Sr₂Mg₃In₂ (C2/m) was studied in r2SCAN, where its mean atomic volume equals 29.7 A^3/atom.
Within r2SCAN, CuTeF₆ (P1̄) is found to have a mean atomic volume of 14.4 A^3/atom.
LaMo₂O₆ (P2₁) was studied in r²SCAN+U, where its mean atomic volume equals 14.0 A^3/atom.
Ca2PuIr2 (Immm) was studied in r2SCAN, where its mean atomic volume equals 23.3 A^3/atom.
Within r2SCAN, Ca₄Cd₃In (I4/mmm) is found to have a mean atomic volume of 27.9 A^3/atom.
Within r2SCAN, LaPt5Si2 (Immm) is found to have a mean atomic volume of 17.1 A^3/atom.
Within r2SCAN, AcCuMgSe₃ (P2₁/m) is found to have a mean atomic volume of 24.1 A^3/atom.
AlW₄Se₈ (F4̄3m) was studied in r2SCAN, where its mean atomic volume equals 20.6 A^3/atom.
In the lab, Sn2OF2 (C2/m) shows a volume of 18.87 Å³/atom (diffraction). Sn₂OF₂ (P2₁/m) was studied in r²SCAN+rVV10, where its mean atomic volume equals 17.5 A^3/atom.
Within r2SCAN, CaYPd₂ (P4/mmm) is found to have a mean atomic volume of 21.3 A^3/atom.
Sc₃Cu₃Ga₈ (Immm) was studied in r2SCAN, where its mean atomic volume equals 16.0 A^3/atom.
Mg₂Ni₂RuZn₅ (P4/mbm) was studied in r2SCAN, where its mean atomic volume equals 14.1 A^3/atom.
Within r2SCAN, Hf₂NiC (Cmcm) is found to have a mean atomic volume of 14.4 A^3/atom.
Within r2SCAN, LaEuAl₃O₇ (P2₁) is found to have a mean atomic volume of 13.5 A^3/atom.
In experiments on BaV(AsO4)2 (P21/c), the volume is 13.99 Å³/atom (diffraction). Within r²SCAN+U, BaV(AsO₄)₂ (C2/m) is found to have a mean atomic volume of 14.4 A^3/atom.
Sc₂Co₂Si (C2/c) was studied in r2SCAN, where its mean atomic volume equals 15.2 A^3/atom.